Calculated properties

| Crystal | Symmetry | Case | expt. | Method | Remark | Theoretical minimum direct band gap [eV] |
|---|---|---|---|---|---|---|
| GaAlBN3 | P3m1 | at 6 GPa | - | HSE06@PBE | - | 4.787 |
| InSb₃Se₃Te₃ | Cm | constrained to the BiSb₃Se₃Te₃ lattice | - | PBE+D3(BJ) | - | 0.622 |
| GaSbO4 | P3121 | on the lattice of GaAsO4 | - | PBE0@PBE | - | 4.393 |
| AlYO₃ | R32 | biaxially strained by -2% in the (0001) plane | - | HSE06@PBE | - | 6.606 |
| GaIn₂P₃ | Imm2 | - | - | r2SCAN | - | 1.357 |
| B1 AlN | - | - | AlN (F-43m): smallest direct gap = 5.93 eV (film, spectroscopic ellipsometry) | WC | - | 5.323 |
| Bi₂Mg₂Ca | P3̄m1 | - | - | GW (G0W0@PBEsol) | - | 1.030 |
| SnCdMg₂O₄ | P4mm | - | - | PBE0@PBE | - | 2.847 |
| Ga₂InSbAs₂ | P3m1 | - | - | r2SCANh | - | 0.227 |
| Ruddlesden-Popper Ba2ZrO4 | I4/mmm | +3% uniaxial strain along [110], other dimensions held | - | PBE | - | 3.145 |
| TiO₂ | Fd3̄m | - | TiO2 (anatase, I41/amd): smallest direct gap = 3.98 eV (experiment quoted from earlier work) | HSEsol | - | 4.715 |
| SiSe₂ | P3₁21 | - | - | GLLB-SC | - | 2.924 |
| SnSiO₄ | Cmmm | under uniaxial strain of -1% in the [100] direction | - | PBE+D3 | - | 1.532 |
| willemite-II Si₃N₄ | - | +3% biaxial strain in (001), no Poisson relaxation | unstrained Si3N4 (cubic spinel, Fd-3m): band gap = 4.8 eV (powder, soft X-ray absorption and emission spectroscopy) | GFN1-xTB (tight binding) | - | 4.537 |
| m-ZrO₂ | - | - | smallest direct gap = 5.3 eV (monoclinic, electron energy loss spectroscopy) | HSE06@PBE | - | 5.589 |
| SnHfSi₄Ge₆ | C222 | - | - | HSEsol | doubtful: the step to a band edge, which was taken from another method's bands, may not hold here | 0.699 |